Computed values

compound & symmetry & system & functional & result \\
\hline
Cu2HgTeI2 & Cmc21 & - & r²SCAN+rVV10 & magnetic moment per atom 0.00 μ_B/atom \\
NaBaBe$_3$As$_3$ & P4/nmm & - & r²SCAN+rVV10 & computed E$_{gap}$ 0.37 eV \\
Sc$_2$Th$_2$O$_7$ & Fd$\bar{3}$m & - & r²SCAN & E$_f$ -3.89 eV atom⁻¹ \\
Ni$_3$RhAs$_4$Se$_4$ & P1 & - & r²SCAN & elastic shear modulus 63 GPa; Young modulus 157 GPa \\
SrY$_2$Zr$_6$N$_9$ & C2/m & - & r²SCAN & E$_f$ -1.85 eV atom⁻¹ \\
Lu$_5$Pd$_2$Cu$_2$ & I4/mmm & (112) surface & r²SCAN & E$_{vac}$ − E$_F$ 3.27 eV \\
Na$_2$MoO$_4$ & Pnma & (001) surface & r²SCAN & surface energy per unit area 0.41 J/m^2 \\
CaAl2O4 & Pnma & - & an estimate of Ce³⁺'s light (PBEsol ΔSCF and a learned potential's force constants, scaled to measurement) & estimated Ce³⁺ 5d→4f emission energy 3.08 eV \\